## InAl3P2As2 in R3m
r2SCAN results
remark: without LO-TO splitting
highest optical phonon frequency at Γ: 454 cm⁻¹

## ordered Na0.5Li0.5ZnI3 in No. 8
PBEsol results
remark: without LO-TO splitting
highest optical phonon frequency at Γ: 223 cm⁻¹

## RbAg2CuS2 in I4/mmm, on the lattice of RbNa2CuS2
HSE06 results
remark: without LO-TO splitting
highest optical phonon frequency at Γ: 369 cm⁻¹

## ordered Mg0.5Zn0.5KF3 in No. 225
r2SCAN results
remark: without LO-TO splitting
highest optical phonon frequency at Γ: 526 cm⁻¹

## CaC2-type BaO2, -3% uniaxial deformation along [100]
r2SCAN results
remark: without LO-TO splitting
highest optical phonon frequency at Γ: 909 cm⁻¹
observed: unstrained BaO2 (I4/mmm): highest zone-centre phonon 843 cm⁻¹ (powder, Raman)

## Rb4Li2BiSb in No. 38, +1.5% uniaxial deformation along [001]
HSE12 results
remark: without LO-TO splitting
highest optical phonon frequency at Γ: 423 cm⁻¹

## CdZrGeO5 in C2/c
HISS results
remark: without LO-TO splitting
highest optical phonon frequency at Γ: 897 cm⁻¹

## TiS3 in No. 63
GFN1-xTB (tight binding) results
remark: doubtful: it relaxed to a cell whose proportions differ from the given one's by over 8%; without LO-TO splitting
highest optical phonon frequency at Γ: 484 cm⁻¹
observed: TiS3 (P21/m): highest zone-centre phonon 559 cm⁻¹ (Ag diatomic S-S stretch, Raman)

## ordered CdS0.25Se0.5Te0.25 in No. 65
HSE06 results
remark: without LO-TO splitting
highest optical phonon frequency at Γ: 191 cm⁻¹

## AgGa2SbTe2 in No. 119, lattice parameters set to AgGa2AsTe2 values
SevenNet-0 (machine-learned potential) results
remark: without LO-TO splitting
highest optical phonon frequency at Γ: 211 cm⁻¹

## ordered NbAs0.125P0.875 in No. 35, +1.6% (010) biaxial strain, out-of-plane dimension fixed
r2SCAN results
remark: without LO-TO splitting
highest optical phonon frequency at Γ: 373 cm⁻¹

## TeP2O6F2 in No. 147
SevenNet-l3i5+D3(BJ) (machine-learned potential) results
remark: without LO-TO splitting
highest optical phonon frequency at Γ: 999 cm⁻¹

## Ba5Bi2OTe in No. 123
PBEsol results
remark: without LO-TO splitting
highest optical phonon frequency at Γ: 211 cm⁻¹

## CaAlNi4 in F-43m
PBEsol results
remark: without LO-TO splitting
highest optical phonon frequency at Γ: 337 cm⁻¹

## ordered MgS0.5Se0.25Te0.25 in No. 121
r2SCAN results
remark: without LO-TO splitting
highest optical phonon frequency at Γ: 318 cm⁻¹

## LaAgGa2 in No. 166
HSE12s results
remark: without LO-TO splitting
highest optical phonon frequency at Γ: 182 cm⁻¹

## MoVTe4 in No. 187, -3% uniaxial deformation along [1-100]
r2SCAN+rVV10 results
remark: without LO-TO splitting
highest optical phonon frequency at Γ: 310 cm⁻¹

## TiNH in F-43m
HSE06 results
remark: without LO-TO splitting
highest optical phonon frequency at Γ: 1154 cm⁻¹

## HfTiCu in I4mm, +3% uniaxial strain along [100], other dimensions held
r2SCAN results
remark: without LO-TO splitting
highest optical phonon frequency at Γ: 239 cm⁻¹

## ScIn3O6 in No. 146, lattice parameters set to YIn3O6 values
PBEsol results
remark: without LO-TO splitting
highest optical phonon frequency at Γ: 552 cm⁻¹

## SrCo2Pb2 in No. 139
SevenNet-0 (machine-learned potential) results
remark: doubtful: it relaxed to a cell whose proportions differ from the given one's by over 8%; without LO-TO splitting
highest optical phonon frequency at Γ: 182 cm⁻¹

## Cu2NiO2 in P-3m1
r2SCAN results
remark: without LO-TO splitting
highest optical phonon frequency at Γ: 415 cm⁻¹

## ZnBiI in No. 63, lattice parameters set to ZnSbI values
LDA results
remark: without LO-TO splitting
highest optical phonon frequency at Γ: 213 cm⁻¹

## ordered Sn0.5Ge0.25Si0.25 in No. 5
PET-OMat-S (machine-learned potential) results
remark: without LO-TO splitting
highest optical phonon frequency at Γ: 411 cm⁻¹